First-principles data

DFT (PBEsol) predicts that fluorite-type MgF2 in Fm-3m has a volume of 9.9 Å³/atom. When MgF2 (P42/mnm) is measured, the volume is 10.87 Å³/atom (diffraction).
DFT (LDA) gives AsBi$_{2}$P$_{3}$ in Cm (remark: doubtful: it relaxed to a cell whose proportions differ from the given one's by over 8%) a volume of 24.2 Å³/atom.
DFT (PBEsol) gives ZnGa2STe2Se in P1 (+0.8% biaxial strain in the (100) plane) a volume of 26.2 Å³/atom.
TM gives Cs$_{2}$TeCl$_{4}$I$_{2}$ in I4/mmm a volume of 35.4 Å³/atom.
DFT (r2SCAN) gives Al2CO in R-3m a volume of 9.9 Å³/atom.
BLYP gives Sn4SSeTe2 in R3m a volume of 34.2 Å³/atom.
DFT (r2SCAN) predicts that In$_{3}$PtRh$_{2}$Mg$_{3}$ in P$\bar{6}$2m has a volume of 17.7 Å³/atom.
r2SCAN+D3(BJ)-ATM predicts that Hf2IrRh in Fm-3m has a volume of 17.2 Å³/atom.
AM05 gives Ti$_{3}$ZrN$_{2}$ in Imma a volume of 13.0 Å³/atom.
BEEF-vdW predicts that ScHf3N2S2 in P3m1 has a volume of 14.5 Å³/atom.
optB88-vdW predicts that TaPt2 in Immm (at 12 GPa) has a volume of 15.5 Å³/atom. Experiment gives TaPt2 (Cmcm) at ambient pressure a volume of 15.90 Å³/atom (diffraction).
r2SCAN+rVV10 gives Hf3NbPd2 in P4mm a volume of 18.6 Å³/atom.